Q: What does DFT (r2SCAN) give for the Pd-Pt-Sn compound PdPtSn [P2₁/m, No. 11]?
A: The volume is 18 Å³/atom.

Q: What does PET-OMAD-S (machine-learned potential) give for the Ti-In-Bi compound Ti₅In₂Bi [Fmmm, No. 69]?
A: The volume is 18 Å³/atom.

Task: estimate the PET-OMAD-S (machine-learned potential) result for RbCsAu4As2 [F222] (remark: doubtful: it relaxed to a cell whose proportions differ from the given one's by over 8%).
Answer: volume 32 Å³/atom

Q: What does MS0 give for HgTl2PbBr4 [C2/m]?
A: The volume is 35 Å³/atom.

Task: estimate the DFT (PBEsol) result for the Mg-Ti-Co compound MgTi₂Co₃ [P4/mmm, No. 123].
Answer: volume 13 Å³/atom

Q: What does DFT (r2SCAN) give for TiMoCo6Al4 [I4/mmm]?
A: The volume is 12 Å³/atom.

Task: estimate the rev-vdW-DF2 result for In₂Al₂Se₃Te [Pm, No. 6].
Answer: volume 29 Å³/atom

Q: What does SevenNet-l3i5 (machine-learned potential) give for cesium copper selenide (CsCu₅Se₃) [Pmma, No. 51]?
A: The volume is 21 Å³/atom.
Experimentally, it has a volume of 20.49 Å³/atom (300 K, diffraction).

Task: estimate the DFT (r2SCAN) result for magnesium vanadium oxide (Mg₄VO₅) [I4/m, No. 87] (remark: not the ground state).
Answer: volume 9 Å³/atom

Q: What does DFT (PBEsol) give for the W-Pd-Pt compound WPd₂Pt₆ [Immm, No. 71]?
A: The volume is 15 Å³/atom.

Task: estimate the DFT (PBEsol) result for the La-Pt-In compound LaPt₄In [F4̄3m, No. 216].
Answer: volume 19 Å³/atom

Task: estimate the DFT (PBEsol) result for sodium lithium ruthenium oxide (NaLiRu₂O₆) [C2, No. 5].
Answer: volume 11 Å³/atom